Calculated properties

Formula & Space group & Case & Theory & Cell volume per atom [Å³/atom] & measured \\
\hline
RbTlTe & R3m & - & PBEsol & 41.6 & - \\
KAuSe & Cmcm & - & MS2 & 29.7 & volume 29.27 Å³/atom (diffraction) \\
MgZnAl & Imma, #74 & - & r²SCAN+SOC & 17.3 & - \\
Cs$_{4}$AuHCl$_{2}$ & P2/m, #10 & +1% [010] uniaxial strain & HSE06 & 43.9 & - \\
SnGe2Si2 & Imm2 & - & GFN1-xTB (tight binding) & 24.7 & - \\
Y3Sc2GaN6 & P4/mmm & - & HSE06 & 12.8 & - \\
epsilon-Fe2N-type vanadium hemicarbide & - & - & PET-OMAD-S (machine-learned potential) & 10.6 & V2C (Pbcn): volume 10.99 Å³/atom (diffraction) \\
ScTeSe & Cm & - & HSE06 & 27.9 & - \\
TiSe2 & Pbcn & -1.6% biaxial strain in the (001) plane & rMS-RPBEl & 21.9 & unstrained TiSe2 (P-3m1): volume 21.80 Å³/atom (diffraction) \\
GaAl$_{2}$B$_{2}$N$_{5}$ & Imm2, #44 & under 8 GPa pressure & PBEsol & 8.4 & - \\
LaY2Cu & P4/mmm & - & TM & 27.3 & - \\
HfPtZn & Cmcm, #63 & - & r2SCAN & 17.0 & - \\
Pb$_{2}$CdSnTe$_{4}$ & P2/m, #10 & - & SevenNet-0 (machine-learned potential) & 33.0 & - \\
Ba$_{3}$HfTi$_{2}$P$_{6}$ & C2/m, #12 & - & optB88-vdW & 23.6 & - \\
Ba$_{2}$ZnGe & R3m, #160 & - & r2SCAN & 38.2 & - \\
SrInBi$_{2}$ & C2/m, #12 & - & vdW-DF-cx & 30.9 & - \\
Mg$_{4}$AlNbO$_{8}$ & F$\bar{4}$3m, #216 & - & PBEsol & 10.5 & - \\
Mn$_{2}$InB$_{2}$ & Cmmm, #65 & - & r2SCAN & 10.3 & - \\
Al$_{3}$PAsSb & Cm, #8 & - & r²SCANh & 24.0 & - \\
InAl$_{3}$P$_{3}$As & Amm2, #38 & under 2 GPa pressure & PBEsol & 21.7 & - \\
HfNi$_{2}$Si$_{2}$ & I4/mmm, #139 & under 10 GPa pressure & r²SCAN-L & 12.8 & - \\
AgIn$_{3}$As$_{2}$Se$_{2}$ & P$\bar{4}$m2, #115 & - & PBEsol & 27.8 & - \\
Y2O2Se & P-3m1 & - & r²SCAN+rVV10 & 17.1 & - \\
Ce$_{4}$Mn$_{4}$SiGe$_{3}$ & I4mm, #107 & under 10 GPa pressure & PBEsol & 16.9 & - \\
dimanganese boride & I4/mcm, #140 & - & HSE06 & 8.3 & volume 9.29 Å³/atom (diffraction) \\
CsRbHgO2 & I4mm & - & PBEsol & 25.8 & - \\
IrPdO$_{4}$ & Cmmm, #65 & - & PBEsol & 10.7 & - \\
AgCuCdSnSe$_{3}$S & P1, #1 & - & HSE06 & 25.6 & - \\
Ga$_{2}$PN & P4/mmm, #123 & - & HSE06 & 13.2 & - \\
RhMn & Pm$\bar{3}$m, #221 & - & PBEsol & 13.3 & volume 14.10 Å³/atom (diffraction) \\
Li2LaScTe4 & P2/m & - & PBEsol & 27.7 & - \\
Ag$_{2}$CuSi & P4/mmm, #123 & - & PBEsol & 14.9 & - \\